Calculated properties

According to DFT-r2SCAN, tetragonal RhNb2O6 (space group P42/mnm, tetragonal) has an average volume per atom of 11.5 Å³/atom.
According to DFT-r2SCAN, LiLa2CoO6 (space group R-3) has an average volume per atom of 11.1 Å³/atom.
At the r2SCAN+rVV10 level, GdAg12Cd5AlSn5Te12Se12 (space group C2) shows an average volume per atom of 29.6 Å³/atom.
At the r2SCAN+U level, brownmillerite Ba2In2O5 shows an average volume per atom of 17.0 Å³/atom. When it is measured, the volume is 16.97 Å³/atom (diffraction).
At the DFT-r2SCAN level, triclinic Hf12O23 (space group P1, triclinic) shows an average volume per atom of 11.8 Å³/atom.
At the DFT-HSE06 level, tetragonal Sr4Ti3O10 (space group I4/mmm, tetragonal) shows an average volume per atom of 12.5 Å³/atom.
At the DFT-r2SCAN level, triclinic PbHf2O5 (space group P-1, triclinic) shows an average volume per atom of 13.7 Å³/atom.
According to r2SCANh, triclinic Bi5Ti2Ta15Nb2O54 (space group P1, triclinic) has an average volume per atom of 12.5 Å³/atom.
At the DFT-PBEsol level, Ti3Mo2GeC4 (space group P63/mmc) shows an average volume per atom of 11.1 Å³/atom.
At the DFT-r2SCAN level, tetragonal ScW2Mo (space group P4/nmm, tetragonal) shows an average volume per atom of 17.9 Å³/atom.
According to DFT-PBEsol, monoclinic Rh2SiSb (space group P21/m, monoclinic) has an average volume per atom of 16.1 Å³/atom.
At the r2SCAN+U level, tetragonal PdTi2O6 (space group P42/mnm, tetragonal) shows an average volume per atom of 10.6 Å³/atom.
According to DFT-r2SCAN, cubic HfZrC (space group F-43m, cubic) has an average volume per atom of 17.0 Å³/atom.
According to r2SCAN+rVV10, rhombohedral Ga2Cr7Te16 (space group R-3m, rhombohedral) has an average volume per atom of 27.2 Å³/atom.
At the DFT-r2SCAN level, tetragonal FeAg6Al2 (space group I4/mmm, tetragonal) shows an average volume per atom of 15.8 Å³/atom.
According to DFT-r2SCAN, tetragonal Be5Ge2Si3N10 (space group I-4, tetragonal) has an average volume per atom of 8.7 Å³/atom.
At the DFT-r2SCAN level, tetragonal AgZnAuSiTe4 (space group I-4, tetragonal) shows an average volume per atom of 29.5 Å³/atom.
According to r2SCAN+rVV10, Ag2BeSiSe2S2 (space group Pc) has an average volume per atom of 20.6 Å³/atom.
According to DFT-r2SCAN, rhombohedral Ni4Pt3 (space group R-3m, rhombohedral) has an average volume per atom of 13.0 Å³/atom.
At the DFT-r2SCAN level, PbWO4 (space group P213) shows an average volume per atom of 16.8 Å³/atom. Measurements on PbWO4 (I41/a) find a volume of 15.04 Å³/atom (290 K, diffraction).
At the DFT-r2SCAN level, cubic LuMgCu4 (space group F-43m, cubic) shows an average volume per atom of 14.9 Å³/atom.
At the r2SCAN+rVV10 level, orthorhombic Mg2ZnTe3 (space group Imm2, orthorhombic) shows an average volume per atom of 31.6 Å³/atom.
At the DFT-r2SCAN level, cubic HfNi7 (space group Fm-3m, cubic) shows an average volume per atom of 11.6 Å³/atom.
According to DFT-r2SCAN, cubic CrTi3N4 (space group Pm-3m, cubic) has an average volume per atom of 9.3 Å³/atom.
According to DFT-r2SCAN, tetragonal Er7Os4Ag3 (space group P4/mmm, tetragonal) has an average volume per atom of 20.6 Å³/atom.
At the r2SCAN+rVV10 level, Na2(NH3)H2 (space group Cm) shows an average volume per atom of 11.8 Å³/atom.
At the DFT-r2SCAN level, tetragonal Sr29La2O32 (space group I4/mmm, tetragonal) shows an average volume per atom of 17.5 Å³/atom.
According to DFT-r2SCAN, monoclinic Sc2Hf2GeSe8 (space group C2/m, monoclinic) has an average volume per atom of 25.5 Å³/atom.
At the r2SCAN+rVV10 level, cubic CdIn2S4 (space group Fd-3m, cubic) shows an average volume per atom of 22.9 Å³/atom. When it is measured, the volume is 22.48 Å³/atom (diffraction).
According to DFT-r2SCAN, trigonal Co2Pt7 (space group P-31m, trigonal) has an average volume per atom of 14.6 Å³/atom.
At the DFT-r2SCAN level, rhombohedral NaLa4Pd15 (space group R3m, rhombohedral) shows an average volume per atom of 18.9 Å³/atom.
According to DFT-r2SCAN, Zn14InGa3O20 (space group P21/m) has an average volume per atom of 11.6 Å³/atom.